Q: What does DFT (PBE) give for tetrataenite (NiFe)?
A: The crystal density is 8.362 g/cm^3, the mean nearest-neighbour distance is 2.519 Å, the cell length a is 2.519 Å, the lattice parameter c is 3.585 Å and the d_min(Ni–any atom) is 2.519 Å.
Experimentally, NiFe (P4/mmm) has a = 2.533, c = 3.582 Å (tetrataenite, tetraauricupride type, primitive tetragonal cell, Z=1). Experimentally, NiFe (tetrataenite, P4/mmm) has a density of 8.275 g/cm³ (calculated from cell).

Q: What does rev-vdW-DF2 give for hexagonal TaWTe4 [P-6m2]?
A: The density of states N(E) averaged over approximately E_F ± 0.2 eV is 0.529 states/eV per atom.

Q: What does DFT-LDA give for tetragonal SrCa2F6 [I4/mmm] (+2% equibiaxial strain in (001), other strain components zero)?
A: The electron effective mass m* is 0.55 m₀.

Q: What does PET-OMAD-S (machine-learned potential) give for wurtzite boron nitride?
A: The formation energy is -1.37 eV/atom.
When it is measured, the formation enthalpy is -263.2 kJ/mol, or -1.364 eV/atom (powder, 298.15 K, fluorine bomb calorimetry).

Q: What does r2SCAN meta-GGA give for monoclinic TiTaAl2 [C2/m] (ε_[010] = -0.75%, uniaxial)?
A: The mean atomic volume is 16.2 Å3/atom.

Q: What does DFT-LDA give for an atomically thin sheet of BiSbSe3 (isotropic in-plane strain of +0.75%)?
A: The valence band maximum below the vacuum level is 5.86 eV.

Task: estimate the DFT (PBEsol) result for rhombohedral SrAg4PBi [R3m].
Answer: density of states N(E) averaged over approximately E_F ± 0.2 eV 0.195 states/eV per atom

Task: estimate the DFT (PBEsol) result for PbGe [F-43m].
Answer: formation energy 0.28 eV/atom

Task: estimate the PET-OMat-S (machine-learned potential) result for orthorhombic Fe2PtNi [Pmm2].
Answer: G_VRH 68.34 GPa, Young's modulus (Voigt–Reuss–Hill average) 180.2 GPa, ν (Hill average) 0.318, polycrystalline longitudinal elastic wave velocity v_l 4.632 km/s, polycrystalline shear wave velocity 2.393 km/s and θ_D^el 341.7 K

Task: estimate the DFT (PBE) result for orthorhombic Mn3CuAu2Sn2 [Amm2] (ε_[100] = +1%, uniaxial).
Answer: mean atomic volume 17.0 Å3/atom

Task: estimate the PET-OMAD-S (machine-learned potential) result for Sn3SeTe2 [P-3m1] (+2.4% biaxial strain in the (0001) plane).
Answer: mean atomic volume 29.8 Å3/atom

Task: estimate the AM05 result for tetragonal Pb2TiNbO6 [P4/mmm].
Answer: DOS at E_F 0.252 states/eV per atom

Task: estimate the DFT (PBE) result for tetragonal V3PdCu3Mg [P4mm].
Answer: density of states N(E) averaged over approximately E_F ± 0.2 eV 0.595 states/eV per atom

Task: estimate the GFN1-xTB (tight binding) result for monoclinic Sn5GeSi2 [Cm].
Answer: θ_D^el 209.8 K

Task: estimate the PBE+D3(BJ) result for Al4TeSe2S [P3m1].
Answer: reciprocal of the direction-averaged inverse hole effective mass 0.309 m₀

Task: estimate the DFT (PBEsol) result for cubic VGa3 [Pm-3n] (at 10 GPa) (remark: not the ground state; doubtful).
Answer: magnetization M 0.10 μB/atom

Task: estimate the MS2 result for trigonal Fe3CoPt2 [P3m1] (remark: doubtful: it includes the strain energy of another functional's geometry).
Answer: formation energy 0.03 eV/atom

Q: What does PBE+D3(BJ) give for rhombohedral LiSnTeSe [R3m]?
A: The density of states N(E) averaged over approximately E_F ± 0.2 eV is 0.330 states/eV per atom and the Fermi-surface average of v_F is 6.068 10⁵ m/s.

Q: What does r2SCAN meta-GGA give for rhombohedral ScLuO3 [R-3c]?
A: The mean atomic volume is 13.3 Å3/atom.

Q: What does RPBE give for NaLiHg [P-6m2]?
A: The c13 is 10.22 GPa, the c33 is 18.08 GPa, the c44 is 6.10 GPa, the ν (Hill average) is 0.295, the polycrystalline longitudinal elastic wave velocity v_l is 2.311 km/s and the polycrystalline shear wave velocity is 1.246 km/s.

Task: estimate the SevenNet-l3i5 (machine-learned potential) result for tetragonal Mg2GeZnO4 [P4mm] (remark: without LO-TO splitting).
Answer: maximum zone-center phonon frequency (no LO-TO splitting) 546 cm⁻¹

Q: What does optB88-vdW give for Zr2S3Te [P3m1]?
A: The density of states N(E) averaged over approximately E_F ± 0.2 eV is 0.444 states/eV per atom.

Task: estimate the LDA+U result for rhombohedral Cu2InAlO4 [R-3m].
Answer: electron effective mass m* 0.48 m₀

Task: estimate the PET-OMat-S (machine-learned potential) result for tetragonal In2GaAlSb4 [I-4].
Answer: bulk elastic modulus 41 GPa